Ir2In3 (I4/mmm)
functional: DFT-r2SCAN
mass per unit volume: 13.08 g cm⁻³
energy above the lowest-energy combination of other phases: 185 meV atom⁻¹
cohesive energy per atom: 4.36 eV atom⁻¹
DOS(EF): 0.43 per eV per atom

Zr5CN4 (Cmcm)
functional: DFT-r2SCAN
enthalpy of formation: -1.76 eV atom⁻¹

AlTiAsO6 (P321)
functional: DFT-HSE06
calculated minimum direct band gap: 4.22 eV
bandgap calculated with spin–orbit coupling (SOC): 4.05 eV
mass per unit volume: 4.88 g cm⁻³
energy above the lowest-energy combination of other phases: 53 meV atom⁻¹

takedaite (tricalcium diborate)
functional: r2SCAN0
cell volume per atom: 11.4 Å³ per atom
experimental value: volume = 11.60 Å³/atom (diffraction)

Zn2Be2SeS3 (Pmn21), carriers: holes
functional: HSE06 with spin-orbit coupling where it matters, at 300 K
density of states effective mass of holes calculated with the HSE06 hybrid functional: 0.90 mₑ

K17Mg9CdOF35 (I4mm)
functional: r2SCAN+rVV10
B0: 56 GPa

RaSnO3 (P63/mmc)
functional: DFT-HSE06
calculated minimum direct band gap: 2.78 eV

CaRh2O4 (Cmcm)
functional: DFT-PBEsol
mass per unit volume: 6.81 g cm⁻³
energy above the lowest-energy combination of other phases: 118 meV atom⁻¹

KSbF5 (P1)
functional: DFT-HSE06
calculated minimum direct band gap: 4.80 eV
bandgap calculated with spin–orbit coupling (SOC): 4.74 eV

FeGaAlSe4 (P3m1)
functional: DFT-HSE06
calculated minimum direct band gap: 1.67 eV
bandgap calculated with spin–orbit coupling (SOC): 1.43 eV

KTi12Ga3C6O6 (P-62m)
functional: DFT-r2SCAN
magnetization M: 0.00 μB/atom

CrB-type ThRu
functional: DFT-r2SCAN
magnetization M: 0.00 μB/atom